Computed values

Formula, Space group, Case, Method, Remark, Result, experiment
KCu4S3, P4/mmm, -, r²SCAN, -, formation energy -0.52 eV/atom, -
RuSe2, Pa-3, -, HSE06, -, theoretical band gap 1.26 eV, band gap = 0.9 eV
Hf2Ni, I4/mcm, "(111) surface, spin-unpolarized", r²SCAN, -, work function 3.81 eV, -
MnCoP2, Pmc21, -, r²SCAN, -, magnetic moment 0.00 μB/atom, -
Fe2Ni3, I4/mmm, -, r²SCAN, -, volume 11.0 Å³/atom, -
ErNiGeSi2, Cmmm, -, r²SCAN, -, shear modulus 81 GPa; Young's modulus 199 GPa, -
Ba2InSbO6, Fm-3m, -, HSE06, -, theoretical least direct gap 2.62 eV, -
Sc2Tc3Fe, P63/mmc, -, r2SCAN+DMFT at 600 K with a fixed double counting, -, "magnetic ions' share of the states at the poorer edge of the gap by DMFT, taken as 0 if there is no gap or a wide band sets it 0.00 %", -
MgZn3S4, P-43m, -, HSE06, -, theoretical least direct gap 3.57 eV, "Zn0.75Mg0.25S (alloy, P63mc): band gap = 3.95 eV (film, 300 K, optical transmission)"
SmVO3, Pnma, -, r2SCAN+U, -, volume 11.6 Å³/atom, SmVO3 (Pm-3m): volume = 11.77 Å³/atom (diffraction)
LaN2, C2/c, -, r2SCAN+rVV10, -, volume 14.5 Å³/atom, -
Y4NiMn3O12, P-1, -, r2SCANh, -, magnetic moment 0.65 μB/atom, -
As4S3, Pnma, (010) surface, r2SCAN+rVV10, -, surface energy 0.15 J/m2, -
Zr2Mn4P3, Amm2, -, r²SCAN, -, density 6.13 g/cm³; energy above competing phases 50 meV/atom; cohesive energy 4.71 eV/atom; states at Fermi level 0.24 per eV per atom, -
wurtz-stannite Cu2MgSiS4, -, -, an optimally tuned hybrid (PBE-based), -, tuned share of exact exchange at short range 25.7 %; spread of the Wannier function that it's tuned on 3.41 Å², -
SrAuP, P63/mmc, -, r²SCAN, -, density 7.54 g/cm³; energy above competing phases -105 meV/atom; cohesive energy 3.91 eV/atom; states at Fermi level 0.04 per eV per atom, -
AcVO4, I41/a, -, r²SCAN, -, shear modulus 42 GPa; Young's modulus 113 GPa, -
Rb2Sr(SeO4)2, R-3m, -, HSE06, -, theoretical band gap 6.07 eV, -
ZnAl2Se2S2, C2, -, G0W0 from r2SCAN, -, "theoretical excess of the least direct gap over the band gap by G0W0, before the exciton 0.09 eV", -
Ba2SrWO6, Fm-3m, -, r²SCAN, -, density 6.68 g/cm³; cohesive energy 6.06 eV/atom, -
X2-Lu2SiO5, -, -, r²SCAN, -, volume 12.8 Å³/atom, "volume = 12.84 Å³/atom (293 K, diffraction)"
Ca3Mg2Ni13, R-3m, -, r²SCAN, -, volume 13.8 Å³/atom, -
TmCoGa3, Pnma, -, "PBEsol+DMFT at 600 K with a fixed double counting, paramagnetic", 4f levels left out; 4f moments left out, "paramagnet's gap by DMFT 0.0 eV; mass enhancement by DMFT 1.20; electronic heat capacity coefficient γ by DMFT, per formula unit 5.9 mJ/(mol K²); largest instantaneous local moment along one axis by DMFT 1.38 μB; paramagnet's largest lasting local moment along one axis by DMFT 0.10 μB", -
MgZnSi2P4, I-4, -, HSE06, -, formation energy -0.43 eV/atom, -
Co2NbGa, Fm-3m, -, r2SCAN+rVV10, -, volume 12.9 Å³/atom, volume = 13.17 Å³/atom (diffraction)
rock-salt MgSe, Fm-3m, no spin, r2SCAN+rVV10, -, volume 20.3 Å³/atom, -
Ag2HgGeTeSe3, P1, -, r²SCAN, -, density 6.43 g/cm³; energy above competing phases 19 meV/atom; cohesive energy 2.71 eV/atom, -
Y3InN, Pm-3m, -, the RPA on formation and cohesion (on r2SCAN's orbitals), -, cohesive energy by the RPA 5.17 eV per atom, -
Na5Ca2Al(PO4)4, Cc, -, r²SCAN, -, bulk modulus 58 GPa, -
LaNiCd, P-62m, -, PBEsol, -, density 8.10 g/cm³; energy above competing phases 33 meV/atom; states at Fermi level 0.76 per eV per atom, -
SrB2Se4, I422, -, HSE06+D3, -, formation energy -0.83 eV/atom, -
Ti5Pb3, Cmcm, -, r²SCAN, -, largest atomic moment 0.76 μB; magnetisation 0.00 T; size of the spin polarisation at Fermi level 0.00 %; lead of parallel spins over the best other order -28 meV per magnetic atom, -